DFT results

Compound  Symmetry  Case  Theory  Remark  Result  observed
BaCaSn$_2$O$_6$  Pm  -  LDA  -  E$_{form}$ -2.55 eV atom⁻¹  -
SnSi2CGe2  P3m1  at 4 GPa  r2SCAN  -  average DOS within approximately ±0.2 eV of the Fermi level 0.261 states/eV per atom  -
Zn$_2$Co$_2$Ru$_2$SiGe  #115  shear strain of +6.75% between the [100] and [001] directions  LDA  doubtful  average DOS within approximately ±0.2 eV of the Fermi level 0.400 states/eV per atom  -
fluorite-type CuAl$_2$  -  -  BLYP  without LO-TO splitting  highest optical phonon frequency at Γ 251 cm⁻¹  -
NbMoO5  Amm2  -0.5% uniaxial strain along [001]  PBE  -  average DOS within approximately ±0.2 eV of the Fermi level 0.297 states/eV per atom; near-E$_F$ spin polarization -2.95 %; largest local spin magnetic moment μ$_{spin}$ 0.443 μB  -
VAg$_5$MgO$_6$  #163  -  PBE+U  -  net magnetic moment μ 0.00 μB/atom  -
PtPdGeSi  Pm  +2% biaxial strain in the (010) plane  PBEsol  -  volume per atom 15.5 A^3/atom  -
rosiaite-type strontium metaantimonate  -  under biaxial strain of +1.5% in the (0001) plane  PBE+D3(BJ)  -  volume per atom 15.2 A^3/atom  unstrained SrSb2O6 (P-31m): volume = 14.35 Å³/atom (294 K, diffraction)
YInAlN3  P4mm  -  PBEsol  -  theoretical energy gap 0.00 eV  -
KYTiO4  P4/nmm  on the lattice of KLaTiO4  PBEsol  -  mean distance to the closest neighbouring atom 2.062 Å; average distance from the Y site to its 9 nearest neighbors 2.522 Å  -
PbFCl-type CaFBr  #129  -  HSE06  -  theoretical lowest direct bandgap 6.637 eV  -
MnCdSb$_2$  #129  -  r2SCAN  -  net magnetic moment μ 0.00 μB/atom  -
AlFe$_2$Mo  #139  -  LDA (VWN)  -  average DOS within approximately ±0.4 eV of the Fermi level 0.763 states/eV per atom; largest local spin magnetic moment μ$_{spin}$ 0.992 μB  -
AlZr$_2$Ti  #166  +0.8% strain applied along the [11$\bar{2}$0] axis  PBE  -  lattice parameter a 4.830 Å; c 11.78 Å; ρ$_{calc}$ 5.354 g/cm³; mean distance to the closest neighbouring atom 2.939 Å; smallest first-neighbour distance of aluminum 2.954 Å; distance from aluminum to the furthest atom in its first coordination sphere 2.964 Å  -
NaMgBO3  C2/c  +1% uniaxial strain along [100]  CHGNet 0.3.0 (machine-learned potential)  -  energy relative to the unstrained structure 0.497 meV/atom; uniaxial stress σ (positive in tension) 1.481 GPa  -
FeLi$_2$O$_2$  #164  -  revTPSS  doubtful: it includes the strain energy of another functional's geometry  E$_{form}$ -1.46 eV atom⁻¹  -
Al$_3$Ni$_3$Zr$_2$Y  #44  under biaxial strain of -2.4% in the (001) plane  MACE-MPA-0 (machine-learned potential)  -  energy relative to the unstrained structure 11.55 meV/atom; avg. in-plane stress (+ = tension) -4.655 GPa  -
ZnCdMgO$_3$  #8  -  MACE-MPA-0 (machine-learned potential)  -  G$_{VRH}$ 32.68 GPa; Young's modulus E in the Hill approximation 88.70 GPa  -
ZnMg$_5$O$_6$  #157  shear strain of +2.25% between the [11$\bar{2}$0] and [0001] directions  HSE06@PBE  -  theoretical energy gap 4.55 eV  -
GaInSe$_3$  #194  -  PBE  -  bulk modulus B$_0$ 54 GPa  -
Ba$_3$C  #193  under biaxial strain of -0.5% in the (0001) plane  PBE  -  theoretical energy gap 0.00 eV  -
InPdAu$_2$  #123  -3% biaxial strain in (001), no Poisson relaxation  PBEsol  -  mean distance to the closest neighbouring atom 2.793 Å; smallest first-neighbour distance of indium 2.793 Å; distance from indium to the furthest atom in its first coordination sphere 2.849 Å  -
PtBiSb  R3  -  PBEsol  -  volume per atom 23.9 A^3/atom  -
Na$_2$GeO$_2$  #19  -  HSE06@PBE  -  theoretical energy gap 3.62 eV  -
KCaF3  Pm-3m  -  r2SCAN  -  lowest q = 0 optical phonon frequency ν$_{opt}$ (minus sign if imaginary) -39.26 cm⁻¹  -
CdSMoO$_6$  #113  -  rev-vdW-DF2  -  ρ$_{calc}$ 4.675 g/cm³; mean distance to the closest neighbouring atom 1.753 Å; lattice parameter a 5.262 Å; c 8.632 Å; average distance from the S site to its 4 nearest neighbors 1.855 Å  -
HgAu$_3$MnBe$_3$  #146  -  PBEsol  -  net magnetic moment μ 0.00 μB/atom  -
B2 RuSc  #221  at 16 GPa  TPSS  without LO-TO splitting  highest optical phonon frequency at Γ 258 cm⁻¹  -
Ru$_3$W  #47  -  SCAN  -  volume per atom 14.0 A^3/atom  -
InP  P63mc  on the lattice of InAs  MACE-MPA-0 (machine-learned potential)  -  elastic constant C$_{44}$ 23.81 GPa; polycrystalline Poisson's ratio ν (Hill average) 0.232; longitudinal sound velocity v$_l$ (polycrystalline) 4.241 km s⁻¹; polycrystalline transverse sound velocity 2.506 km s⁻¹; elastic-constant Debye temperature T$_D$ 266.8 K  unstrained InP (F-43m): Poisson's ratio = 0.36, longitudinal speed of sound = 5.16 km/s, Debye temperature = 321 K; unstrained InP (zincblende, F-43m): transverse speed of sound = 3.1 km/s (300 K)
Cd3ZnS4  Pm  +1% biaxial strain in the (001) plane  HSE06@PBE  -  theoretical lowest direct bandgap 2.186 eV  -
AgCsF$_3$ perovskite  #140  +4.5% biaxial strain in (001), no Poisson relaxation  MACE-MPA-0 (machine-learned potential)  -  energy relative to the unstrained structure 7.875 meV/atom; avg. in-plane stress (+ = tension) 1.215 GPa  -